Simulation summary

r²SCAN predicts that vacancy-ordered double perovskite cesium tin(IV) bromide (Fm3̄m, cubic) has a total magnetic moment per atom of 0.0 μB/atom.
VASP (PBEsol with hybrid band edges) predicts that the 4H polytype of SiC containing 10^17.5 Al dopant atoms/cm³ after growth at 2200 °C in a 10^−1 bar hydrogen ambient with anion share 1 (remark: hydrogen from H2 or its compound with the anion, whichever gives it the lower chemical potential) has a decimal logarithm of the hole number density per cubic centimetre of 15.49, a log10 of the compensating charge density in e/cm³ of 15.07, a log10 of the solubility limit in cm⁻³ of 20.36 and a supersaturation Δμ of -2.00 eV.
PET-MAD, by classical dynamics predicts that Ag₂Cs₂S₄Sn (P4₂/mcm, tetragonal) (element: Ag, temperature: 600, vacancies: 0) has a log₁₀ Dtr of Ag in the defect-free crystal at 600 K (uMLIP-MD, value or upper bound) of -5.15 cm²/s, a base-10 logarithm of the silver ionic conductivity (or its upper limit) in the pristine crystal at 600 K from molecular dynamics with a universal interatomic potential of -0.43 S/cm and an activation energy for Ag diffusion in the perfect crystal from MD with a universal potential of 0.07 eV.
GGA-PBE predicts that CeLa (P4/nmm, tetragonal) has a crystallographic density Dx of 7.31 g/cc, a ΔE vs. competing phases of 41 meV per atom, a cohesion energy of 4.26 eV atom⁻¹ and an electronic density of states at the Fermi level N(EF) of 2.04 per eV per atom.
r²SCAN+rVV10 predicts that GeIrLa (P4/nmm, tetragonal) has an E_form of -0.9 eV atom⁻¹.
r²SCAN gives sodium lutetium sulfide (R3̄m, rhombohedral) a total magnetic moment per atom of 0.0 μB/atom.
RPBE gives a GaNiY(101) slab (Pnma, orthorhombic) (remark: on (101), nearest to Ni) a dissociative adsorption barrier of gas-phase N₂ (RPBE) of 0.39 eV, a ΔE‡(N₂* dissociation, RPBE) of 1.01 eV, a RPBE transition-state energy for N₂ dissociation of 0.39 eV and a DFT-RPBE energy of side-by-side N₂ dissociation products of -0.60 eV.
r²SCAN gives InLuS₃ (Cmc2₁, orthorhombic) a calculated smallest direct gap of 2.41 eV.
r²SCAN predicts that HfO2: the (−111) surface of monoclinic HfO2 with 2 Cl, 2 F and 2 H added, structure 93cb77 has an energy change from the start of -0.47 eV.
r²SCAN+rVV10 predicts that ClGdH (R3̄m, rhombohedral) has a largest local moment of 6.90 μB, a magnetization of 0.00 T, an absolute DOS spin polarization at EF of 0.0 % and an energetic preference for ferromagnetism over the lowest-lying alternative ordering of -25 meV per magnetic atom.
GGA-PBE gives a CsTe₃Y₂(0001) slab (P6̄m2, hexagonal) a surface energy of 0.3 J m⁻².
RPBE predicts that a Co₅Ir₃P₄(001) slab (P4̄m2, tetragonal) has an energy of nitrogen adsorption with the revised Perdew–Burke–Ernzerhof (RPBE) functional of -0.49 eV.
GGA-PBE predicts that the (110) surface of B2 RhAl (Pm-3m) has a WF of 4.9 eV.
r²SCAN+rVV10 predicts that ferric bromide (R3̄, rhombohedral) has a largest local moment of 3.91 μB, a magnetization of 0.00 T and an energetic preference for ferromagnetism over the lowest-lying alternative ordering of -16 meV per magnetic atom. In the lab, FeBr3 (R-3) shows an ordered moment of 4.9 μB (single crystal, for Fe, 4.8 K, single-crystal neutron diffraction).
r²SCAN+rVV10 with independent particles and HSE06's gap, at 589 nm predicts that Be₂PoTe (P3m1, trigonal) (gap: HSE06, wavelength: 589, thickness: 500) has a real part of the refractive index at 589 nm (provided the direct gap exceeds the photon energy) of 2.92 and a birefringence at 589 nm (if below the direct band gap) of 0.040.
r²SCAN predicts that Ge₄LaRh₆ (P6̄m2, hexagonal) has a crystallographic density Dx of 10.02 g/cc, a ΔE vs. competing phases of -41 meV per atom, a cohesion energy of 5.51 eV atom⁻¹ and an electronic density of states at the Fermi level N(EF) of 0.35 per eV per atom.
r²SCAN predicts that FeH₇LaMg (R3̄m, rhombohedral) has an E_form of -0.4 eV atom⁻¹.
r²SCAN gives F₂LiRb (C2/c, monoclinic) a mean atomic volume of 16 Å^3/atom. In experiments on F2LiRb (C2/c), the volume is 15.92 Å³/atom (diffraction).
r²SCAN predicts that barium hexafluoroplatinate(IV) (R3̄, rhombohedral) has a total magnetic moment per atom of 0.0 μB/atom.
GGA-PBEsol predicts that the AlInP₂/SiGe heterostructure with a cation-first interface and −1% strain in SiGe has a magnitude of the barrier-layer strain εb of 3.09 %.
r²SCAN+U predicts that Co₃KO₆ (P3̄1m, trigonal) has a mean atomic volume of 13 Å^3/atom.
r²SCAN+rVV10 gives an AlF₆Y(101̄0) slab (R3̄, rhombohedral) a surface energy of 1.0 J m⁻².
r²SCAN gives Cr2TeSe (P4/mmm) a total magnetic moment per atom of 2.0 μB/atom.
r²SCAN predicts that YInSe2 (R-3m) (remark: without LO-TO splitting) has an ω_max(Γ) of 200 cm-1.